{"formula": "AgSbS2", "sg": "Pnma", "case": "(010) biaxial strain, ε = -0.5%", "xc": "PET-OMat-S+D3(BJ) (machine-learned potential)", "volume per atom [Å3/atom]": 23, "measured": "unstrained AgSbS2 (C2/c): volume 23.17 Å³/atom (diffraction)"}
{"formula": "BeMnS2", "sg": "I-42d", "case": "at p = 1.5 GPa", "xc": "WC", "volume per atom [Å3/atom]": 16}
{"formula": "MgHgS2", "sg": "C2/c", "xc": "DFT (PBEsol)", "volume per atom [Å3/atom]": 21}
{"formula": "RbZn4P3", "sg": "R-3m", "xc": "r2SCAN meta-GGA", "volume per atom [Å3/atom]": 21, "measured": "RbZn4P3 (P4/mmm): volume 20.74 Å³/atom (200 K, diffraction)"}
{"formula": "HBr3", "sg": "P21/m", "xc": "r2SCAN+D3(BJ)", "volume per atom [Å3/atom]": 28}
{"formula": "KNbO3", "sg": "Pm-3m", "case": "+3% uniaxial strain along [001]", "xc": "DFT (PBEsol)", "volume per atom [Å3/atom]": 13, "measured": "unstrained KNbO3 (P4mm): volume 12.98 Å³/atom (diffraction)"}
{"formula": "MgTiO3 perovskite", "sg": "Pnma", "xc": "DFT (PBEsol)", "volume per atom [Å3/atom]": 10, "measured": "MgTiO3 (R-3): volume 10.25 Å³/atom (diffraction)"}
{"formula": "Sn7S2SeTe4", "sg": "R3m", "xc": "r2SCAN meta-GGA", "volume per atom [Å3/atom]": 30}
{"formula": "Ga3Te2Se2", "sg": "C2/m", "xc": "PET-OMat-S (machine-learned potential)", "volume per atom [Å3/atom]": 25}
{"formula": "UPSe", "sg": "P4/nmm", "xc": "MACE-MPA-0 (machine-learned potential)", "volume per atom [Å3/atom]": 20, "measured": "volume 21.30 Å³/atom (diffraction)"}
{"formula": "MgY2Ni4Sn3", "sg": "P-4m2", "xc": "DFT (PBEsol)", "volume per atom [Å3/atom]": 18}
{"formula": "MgPb3Sn2Se6", "sg": "P3m1", "case": "+1% axial strain in the [11-20] direction", "xc": "r2SCAN meta-GGA", "volume per atom [Å3/atom]": 27}
{"formula": "K3TeO3F3", "sg": "R3", "case": "(0001) biaxial strain, ε = +1.5%", "xc": "DFT (PBEsol)", "volume per atom [Å3/atom]": 17}
{"formula": "BaCaSn2O6", "sg": "R32", "xc": "r2SCAN meta-GGA", "volume per atom [Å3/atom]": 13}
{"formula": "CoAg", "sg": "R-3m", "case": "(0001) biaxial strain, ε = +0.8%", "xc": "DFT (PBEsol)", "volume per atom [Å3/atom]": 14}
{"formula": "TiRuSi", "sg": "Pnma", "case": "-1% axial strain in the [010] direction", "xc": "HSE12s", "volume per atom [Å3/atom]": 14, "measured": "unstrained TiRuSi (Ima2): volume 14.16 Å³/atom (diffraction)"}
{"formula": "Zr3Pt2NiGe3", "sg": "P3m1", "case": "+0.5% biaxial strain in the (11-20) plane", "xc": "r2SCAN+SOC", "volume per atom [Å3/atom]": 19}
{"formula": "Sn2Ge3Se2Te3", "sg": "Imm2", "case": "+1.5% axial strain in the [001] direction", "xc": "r2SCAN meta-GGA", "volume per atom [Å3/atom]": 29}
{"formula": "AsTe", "sg": "Fm-3m", "case": "+1% axial strain in the [001] direction", "xc": "PBEsol+SOC", "volume per atom [Å3/atom]": 25}
{"formula": "PdTe2", "sg": "P-3m1", "case": "(10-10) biaxial strain, ε = -1.5%", "xc": "PET-OMat-S (machine-learned potential)", "volume per atom [Å3/atom]": 25, "measured": "unstrained PdTe2 (P-3m1): volume 23.90 Å³/atom (113 K, diffraction)"}
{"formula": "Sn3Ge7Si2", "sg": "Cm", "case": "(010) biaxial strain, ε = +2%", "xc": "DFT (PBEsol)", "volume per atom [Å3/atom]": 26}
{"formula": "vacancy-ordered double perovskite Rb2SeBr6", "sg": "Fm-3m", "case": "-2.4% uniaxial strain along [111]", "xc": "r2SCAN meta-GGA", "volume per atom [Å3/atom]": 33}
{"formula": "FeGe2", "sg": "I4/mcm", "xc": "DFT (PBEsol)", "volume per atom [Å3/atom]": 14}
{"formula": "Pt2S2SeTe", "sg": "P21/m", "xc": "DFT (PBEsol)", "volume per atom [Å3/atom]": 20}
{"formula": "InAlO2", "sg": "Cm", "xc": "DFT (PBEsol)", "remark": "doubtful: it relaxed to a cell whose proportions differ from the given one's by over 8%", "volume per atom [Å3/atom]": 17}
{"formula": "Ni2CuSn", "sg": "Fm-3m", "case": "+1% uniaxial strain along [110]", "xc": "optB88-vdW", "volume per atom [Å3/atom]": 14, "measured": "unstrained Ni2CuSn (Fm-3m): volume 13.05 Å³/atom (diffraction)"}
{"formula": "Ag2MgGeS4", "sg": "I-42m", "xc": "B1WC", "volume per atom [Å3/atom]": 19}
{"formula": "RuCu4Ag4", "sg": "I4/mmm", "xc": "PET-OMat-S (machine-learned potential)", "volume per atom [Å3/atom]": 15}
{"formula": "TiRu6Al5", "sg": "Cmmm", "xc": "r2SCAN meta-GGA", "volume per atom [Å3/atom]": 13}
{"formula": "Ni2Ga2S5", "sg": "P63/mmc", "xc": "r2SCAN+rVV10", "volume per atom [Å3/atom]": 18}
{"formula": "RhAgNiAl5", "sg": "P3m1", "case": "at p = 6 GPa", "xc": "mBEEF", "volume per atom [Å3/atom]": 14}
{"formula": "D019 WCo3", "case": "(0001) biaxial strain, ε = -1.2%", "xc": "DFT (PBEsol)", "volume per atom [Å3/atom]": 11, "measured": "unstrained WCo3 (P63/mmc): volume 11.69 Å³/atom (diffraction)"}